Calculated properties

GGA-PBEsol predicts that BiCo2AuO4 (C2/m) (biaxially strained by -3% in the (001) plane) has a lattice constant a of 12.79 Å, a lattice constant b of 2.865 Å, a lattice constant c of 5.061 Å, a density of 10.57 g/cm³, a mean distance to the nearest neighbour of 1.992 Å and a shortest distance from Bi to its first shell of neighbours of 2.281 Å.

LDA gives Sc3In2N5 (Immm) (at 5 GPa) a lattice constant a of 3.166 Å, a lattice constant b of 4.484 Å, a lattice constant c of 15.73 Å, a density of 6.464 g/cm³, a mean distance to the nearest neighbour of 2.203 Å and a shortest distance from N to its first shell of neighbours of 2.159 Å.

rev-vdW-DF2 gives B6N5P (P-62m) a lattice constant a of 4.573 Å, a lattice constant c of 6.660 Å, a density of 2.284 g/cm³ and a mean distance to the nearest neighbour of 1.500 Å.

GGA-PBEsol predicts that ThFe4Al8 (I4/mmm) has a lattice constant a of 8.712 Å, a lattice constant c of 4.987 Å, a density of 5.890 g/cm³, a mean distance to the nearest neighbour of 2.587 Å, a shortest distance from Fe to its first shell of neighbours of 2.494 Å and a longest distance from Fe to its first shell of neighbours of 2.642 Å.

GGA-PBE gives Au3Pd (C2/m) (biaxially strained by +2.4% in the (100) plane) a lattice constant a of 9.322 Å, a lattice constant b of 3.037 Å, a lattice constant c of 10.14 Å, a density of 16.46 g/cm³, a mean distance to the nearest neighbour of 2.842 Å and a shortest distance from Pd to its first shell of neighbours of 2.840 Å.

GGA-PBEsol gives Sn8AuCo (C222) a lattice constant a of 6.406 Å, a lattice constant b of 11.31 Å, a lattice constant c of 6.388 Å, a density of 8.649 g/cm³ and a mean distance to the nearest neighbour of 2.685 Å.

In the lab, AlTi3N (cubic, Pm-3m) at ambient pressure shows a = 4.112 Å. GGA-PBEsol gives perovskite AlTi3N (external pressure of 3 GPa) a lattice constant a of 4.064 Å, a density of 4.566 g/cm³, a mean distance to the nearest neighbour of 2.201 Å, a shortest distance from Al to its first shell of neighbours of 2.874 Å, a longest distance from Al to its first shell of neighbours of 2.874 Å and a change in volume of -1.657 %.

Measurements on Hg2Na (P6/mmm) find a = 5.029, c = 3.23 Å (diffraction) and a density of 9.94 g/cm³ (modified AlB2 type). GGA-PBEsol gives Hg2Na (P6/mmm) a lattice constant a of 5.065 Å, a lattice constant c of 3.152 Å, a density of 10.06 g/cm³ and a mean distance to the nearest neighbour of 3.000 Å.